Computed values

Q: What does DFT (r2SCAN) give for columbite-type V₂MgO₆?
A: The volume is 10 Å³/atom.
Experiment gives V2MgO6 (C2/m) a volume of 11.28 Å³/atom (diffraction).

Task: estimate the DFT (r2SCAN) result for Al₂Cd₁₅Ca₂Si₆O₃₂ (P1̄).
Answer: formation energy -2.2 eV/atom

Q: What does DFT (r2SCAN) give for Ag₃Ge₅As₆ (I4̄3m)?
A: The density is 6.12 g/cm³ and the cohesive energy is 3.26 eV/atom.

Q: What does DFT (r2SCAN) give for Ni₂FeTe (I4/mmm)?
A: The formation energy is -0.1 eV/atom.

Q: What does r²SCAN+rVV10, averaged at 300 K give for In2Si2O7 (C2/m)?
A: The mean hole mass is 5.39 mₑ.

Q: What does r²SCAN+rVV10 give for Al₂CaTe₄ (R3̄m)?
A: The density is 4.39 g/cm³, the energy above competing phases is 68 meV/atom and the cohesive energy is 3.67 eV/atom.

Task: estimate the r²SCAN+rVV10 result for Pd15Se2 (P-4m2).
Answer: volume 16 Å³/atom

Q: What does r²SCAN+rVV10 give for ordered Na₀.₅Li₀.₅SnN (Pmc2₁)?
A: The net magnetic moment is 0.0 μB/atom.

Task: estimate the DFT (r2SCAN) result for the (101̄0) surface plane of Zn₅Sr (P6/mmm).
Answer: work function 2.6 eV

Task: estimate the DFT (r2SCAN) result for the (221) surface plane of BiTlCs₂O₃ (P2₁3).
Answer: surface energy 0.3 J/m2

Q: What does DFT (r2SCAN) give for Bi₁₈Zr₂₇Cs₂N₁₈ (P6̄m2) (remark: with spin-orbit coupling)?
A: The energy above competing phases is 93 meV/atom.

Q: What does r²SCAN0 give for BeAl₁₅Hf₇O₄₀As (P1)?
A: The volume is 11 Å³/atom.

Q: What does r²SCAN+rVV10 give for NdSI (P4/nmm) (remark: 4f levels left out)?
A: The calculated least direct gap is 2.74 eV.

Task: estimate the r²SCAN+rVV10 result for Sc₁₆CsTe₂₀ (C2/m).
Answer: density 5.38 g/cm³, energy above competing phases 12 meV/atom, cohesive energy 4.63 eV/atom and states at Fermi level 0.42 per eV per atom

Task: estimate the hybrid DFT (HSE06) result for Mg3Sn3O6N2 (R-3m).
Answer: formation energy -1.7 eV/atom

Task: estimate the DFT (r2SCAN) result for CrHg₃O₅ (P3).
Answer: bulk modulus 45 GPa

Q: What does DFT (r2SCAN) give for Ti₂HfMg₂CN₄ (R3m)?
A: The density is 6.23 g/cm³, the energy above competing phases is 75 meV/atom, the cohesive energy is 6.02 eV/atom and the states at Fermi level is 0.06 per eV per atom.

Task: estimate the DFT (r2SCAN) result for the (001) surface plane of ordered CsRbBa₀.₅Sr₀.₅ThO₄ (P2) (remark: about 1.6 eV more on a face of like energy).
Answer: semilocal electron affinity -1.77 eV and semilocal ionisation energy 1.62 eV

Q: What does GW (G0W0@r²SCAN) give for RaGeSi₅N₈ (Cm) (start: r²SCAN)?
A: The calculated band gap is 5.3 eV.

Task: estimate the DFT (r2SCAN) result for the (010) surface plane of Nd₅CSe₄ (C2/m).
Answer: work function 2.7 eV

Task: estimate the r²SCAN+rVV10 result for K24Mg3AlI32 (R3m).
Answer: density 3.18 g/cm³, energy above competing phases 43 meV/atom and cohesive energy 2.83 eV/atom

Q: What does DFT (r2SCAN) give for Tl₂PdCa (Cmcm)?
A: The bulk modulus is 58 GPa.

Q: What does the study of a defect (r²SCAN, along one configuration coordinate) give for P substituting for S (P_S) in Cu₂BaGeS₄ (P3₁21)?
A: The defect's Huang-Rhys factor is 7.2.

Task: estimate the DFT (r2SCAN) result for a neutral vacant Al site (Va_Al) in AlVFe₂ (F4̄3m).
Answer: change of the net moment by a vacancy 4.7 μB

Task: estimate the r²SCAN+rVV10 result for V₇Li₂Si₄S₁₆ (P1).
Answer: volume 18 Å³/atom

Q: What does DFT (r2SCAN) give for Hf5GaGe3 (P63/mcm)?
A: The volume is 18 Å³/atom.

Q: What does DFT (r2SCAN) give for SnNiCo (P6₃/mmc)?
A: The net magnetic moment is 0.0 μB/atom.

Task: estimate the hybrid DFT (HSE06) result for Cs3Ga2SiAsTe5 (P-1).
Answer: calculated least direct gap 1.77 eV

Q: What does hybrid DFT (HSE06) give for Cd₃Sb₂Br₆ (R3̄m)?
A: The calculated least direct gap is 0.88 eV and the calculated band gap with spin-orbit coupling is 0.59 eV.

Task: estimate the G0W0@r²SCAN result for Sn₄PbO₁₀ (P4₂/mnm).
Answer: calculated band gap by G0W0 2.42 eV

Task: estimate the DFT (r2SCAN) result for Al₁₉Cu₆Se₃₂ (P4̄) (remark: the magnetic order is undecided).
Answer: net magnetic moment 0.0 μB/atom

Q: What does r²SCAN+U give for RhMnSm₂O₆ (P2₁/c)?
A: The density is 7.83 g/cm³ and the energy above competing phases is 16 meV/atom.